When CuAu-ordered GaP0.5As0.5 (ε_[001] = +0.5%, uniaxial) is calculated with GW (G₀W₀@PBE), the calculated direct gap Eg,dir is 1.638 eV. In experiments on GaP0.5As0.5 (alloy, F-43m), the smallest direct gap is 2.04 eV (polycrystal, 1e+17 carriers per cm³, 300 K, electroreflectance).
We ran HSE06@PBE on AlGa3B2N6 (Cm, no. 8) (P = 8 GPa) and found that its calculated direct gap Eg,dir is 4.387 eV.
When ordered Ge0.3Si0.7 (R3m, no. 160) is calculated with HSEsol, the calculated direct gap Eg,dir is 1.663 eV.
When HgPtO2 (P21/c, no. 14) (ε_[010] = +2%, uniaxial) is calculated with HSE06@PBE, the calculated direct gap Eg,dir is 1.875 eV.
We ran GW (G₀W₀@PBE) on ZnHgMgS3 (P3m1, no. 156) ((0001) biaxial strain, ε = -1.6%) and found that its calculated direct gap Eg,dir is 1.598 eV.
We ran hybrid DFT (HSE06) on Co3LaB4O12 (R32, no. 155) ((0001) biaxial strain, ε = +2%) and found that its calculated direct gap Eg,dir is 3.782 eV.
When Pb2SrBaO6 (Imm2, no. 44) (under +3% shear between [100] and [010]) is calculated with DFT-PBEsol, the calculated direct gap Eg,dir is 0.401 eV.
When Hf2LaKO6 (P4/mmm, no. 123) is calculated with HSE06@PBE, the calculated direct gap Eg,dir is 5.466 eV.
When B7N6P (I-4m2) (+2.25% biaxial strain in the (001) plane, other dimensions held) is calculated with GFN1-xTB (tight binding), the calculated direct gap Eg,dir is 3.824 eV.
We ran PBE+D3(BJ) on ordered GaSe0.5S0.5 (R3m, no. 160) (P = 6 GPa) and found that its calculated direct gap Eg,dir is 1.280 eV.
When perovskite SrTaNO2 (I4/mcm) is calculated with HSE06+D3(BJ), the calculated direct gap Eg,dir is 2.107 eV. In the lab, SrTaNO2 (I4/mcm) shows a band gap of 2.1 eV.
We ran GW (G₀W₀@PBEsol) on wurtzite ZnSe (P63mc, no. 186) ((0001) biaxial strain, ε = +1.5%) and found that its calculated direct gap Eg,dir is 2.276 eV. As measured, unstrained ZnSe (wurtzite, P63mc) has a band gap of 2.8 eV.
When NbBiBa2O6 (Pmm2, no. 25) is calculated with HSE06@PBE, the calculated direct gap Eg,dir is 3.364 eV. Experiment gives NbBiBa2O6 (double perovskite, R-3) a smallest direct gap of 3.24 eV (film, UV-vis transmission and reflection).
We ran HSEsol on Sn3SrBa2O9 (P4/mmm, no. 123) and found that its calculated direct gap Eg,dir is 3.255 eV.
When ordered W0.5Mo0.5Te2 (P-6m2, no. 187) (under +2.4% shear between [1-100] and [0001]) is calculated with HSE06@PBE, the calculated direct gap Eg,dir is 1.467 eV.
We ran HSE06@PBE on Au3Rb3Sb2 (R-3m, no. 166) (ε_[0001] = -1.5%, uniaxial) and found that its calculated direct gap Eg,dir is 1.625 eV.
When Al2ScYO6 (P-3m1, no. 164) (under biaxial strain of +2.4% in the (10-10) plane, other dimensions fixed) is calculated with DFT (LDA), the calculated direct gap Eg,dir is 3.860 eV.
When GaS (R3m) (+2.4% uniaxial strain along [0001]) is calculated with PBE0@PBE, the calculated direct gap Eg,dir is 3.353 eV. As measured, unstrained GaS (hexagonal, P63/mmc) has a smallest direct gap of 3.05 eV.
When a sheet of HfZrAs2I2 is calculated with PBE0@PBE, the calculated direct gap Eg,dir is 2.197 eV.
When 4H-SnS2 (P63mc) is calculated with HSE06@PBE, the calculated direct gap Eg,dir is 2.206 eV. In the lab, SnS2 (CdI2 type, P-3m1) shows a smallest direct gap of 2.88 eV (single crystal, forbidden direct transitions, optical absorption).
When HgRb4P2 (R-3m, no. 166) (in the K4HgP2 lattice) is calculated with rev-vdW-DF2, the calculated direct gap Eg,dir is 1.086 eV.
We ran GW (G₀W₀@PBE) on galena (PbS) (Fm-3m) (+2% uniaxial strain along [110]) and found that its calculated direct gap Eg,dir is 0.618 eV. Experimentally, unstrained PbS (rocksalt, Fm-3m) has a smallest direct gap of 0.41 eV (300 K, direct).
When SnGe3SSe3 (Pm, no. 6) is calculated with GW (G₀W₀@PBE), the calculated direct gap Eg,dir is 1.146 eV.
When Ga4TeSeS2 (P3m1) (+1.6% biaxial strain in the (0001) plane, other dimensions held) is calculated with HSE06@PBE, the calculated direct gap Eg,dir is 1.029 eV.
We ran DFT (r2SCAN) on WTiO5 (I4mm, no. 107) and found that its calculated direct gap Eg,dir is 1.047 eV.
We ran rSCAN on YLaO3 (P3m1, no. 156) (P = 5 GPa) and found that its calculated direct gap Eg,dir is 4.867 eV.
When TiBaO3 (I4/m, no. 87) ((001) biaxial strain, ε = -1%) is calculated with GLLB-SC, the calculated direct gap Eg,dir is 4.776 eV. Experiment gives unstrained TiBaO3 (tetragonal, P4mm) a smallest direct gap of 3.13 eV (single crystal, 298 K, from k^2 extrapolation, optical absorption edge).
When SnHfSrPbO6 (Pmmm, no. 47) (P = 12 GPa) is calculated with vdW-DF-cx, the calculated direct gap Eg,dir is 3.520 eV.
We ran DFT (LDA) on MoIn6O12 (R-3, no. 148) and found that its calculated direct gap Eg,dir is 2.123 eV.
We ran DFT (LDA) on 6H-SiC (P63mc) (-2.4% biaxial strain in the (11-20) plane) and found that its calculated direct gap Eg,dir is 3.127 eV. Experimentally, unstrained SiC (cubic, F-43m) has a smallest direct gap of 6.0 eV (300 K).
When CSi3O8 (Cmmm, no. 65) is calculated with HSE06@PBE, the calculated direct gap Eg,dir is 4.146 eV.
When Ta2O5 (I4/mmm, no. 139) is calculated with DFT (r2SCAN), the calculated direct gap Eg,dir is 2.111 eV. Experiment gives Ta2O5 (Amm2) a band gap of 4.0 eV (powder, diffuse reflectance).